{"formula": "orthorhombic Al12Mo2NbTa", "sg": "Pmmm, no. 47", "case": "(001) in-plane biaxial strain of +1.5%", "xc": "DFT-r2SCAN", "lattice constant a [Å]": 3.848, "b lattice parameter [Å]": 7.775, "cell length c [Å]": 8.349, "ρ [g/cm^3]": 5.249, "avg. NN distance rNN [Å]": 2.723, "shortest center-to-vertex distance in the Mo coordination polyhedron [Å]": 2.662}
{"formula": "trigonal yttrium oxysulfide", "case": "(11-20) in-plane biaxial strain of +1%", "xc": "DFT-PBE", "electron band mass [m0]": 0.68}
{"formula": "tungsten dioxide", "case": "2D sheet", "xc": "DFT-PBEsol", "ionization potential [eV]": 6.4}
{"formula": "monoclinic NbLaBa2O6", "sg": "C2/m, no. 12", "case": "(001) in-plane biaxial strain of -1.2%", "xc": "PET-OMAD-S (machine-learned potential)", "atomic volume [Å^3/atom]": 16, "measured": "unstrained NbLaBa2O6 (C2/m): volume = 16.10 Å³/atom (diffraction)"}
{"formula": "orthorhombic Zr3N2O3", "sg": "Cmcm, no. 63", "case": "pressurized to 6 GPa", "xc": "DFT-PBE", "remark": "doubtful", "lattice constant a [Å]": 4.024, "b lattice parameter [Å]": 10.57, "cell length c [Å]": 10.56}
{"formula": "orthorhombic AuTe2Cl", "sg": "Cmcm, no. 63", "xc": "DFT-PBEsol", "atomic volume [Å^3/atom]": 26, "measured": "volume = 26.16 Å³/atom (diffraction)"}
{"formula": "Sr2CaV2O7", "sg": "I4/mmm", "xc": "PBE+U", "atomic volume [Å^3/atom]": 13}
{"formula": "AuGaBi2", "sg": "P3m1", "xc": "DFT-PBE", "remark": "doubtful", "average Fermi velocity [10⁵ m/s]": 6.179}
{"formula": "tetragonal ZrAl2SrO6", "sg": "P4/mmm, no. 123", "xc": "SCAN", "remark": "doubtful: it includes the strain energy of another functional's geometry", "E_f [eV atom⁻¹]": -3.3}
{"formula": "orthorhombic In6AgNi5", "sg": "Pmmm, no. 47", "case": "shear strain of +4.5% between the [100] and [010] directions", "xc": "CHGNet 0.3.0 (machine-learned potential)", "E_strained − E_unstrained [meV atom⁻¹]": 2.459, "τ_shear [GPa]": 0.992}
{"formula": "monoclinic In2AlScN4", "sg": "P2/m, no. 10", "case": "(001) in-plane biaxial strain of +2%", "xc": "DFT-PBE", "lattice constant a [Å]": 5.635, "b lattice parameter [Å]": 3.266, "cell length c [Å]": 5.495, "ρ [g/cm^3]": 6.248, "avg. NN distance rNN [Å]": 2.213, "shortest center-to-vertex distance in the In coordination polyhedron [Å]": 2.312}
{"formula": "wurtzite GaN", "sg": "P63mc", "xc": "DFT-PBE", "single-crystal elastic constant C33 [GPa]": 355.7, "single-crystal elastic constant C44 [GPa]": 87.57, "ν_VRH": 0.248, "theoretical Vickers hardness (Hv, empirical model) [GPa]": 15.32, "longitudinal sound velocity vl (polycrystalline) [km s⁻¹]": 7.191, "transverse sound velocity vt of the polycrystalline aggregate [km s⁻¹]": 4.160, "measured": "C33 = 399 GPa (wurtzite), C44 = 105 GPa (298 K), Poisson's ratio = 0.18 (single crystal, 298 K), microindentation hardness = 10.2 GPa (wurtzite), longitudinal speed of sound = 7.8 km/s (from the single-crystal elastic constants), transverse speed of sound = 4.44 km/s (from the single-crystal elastic constants)"}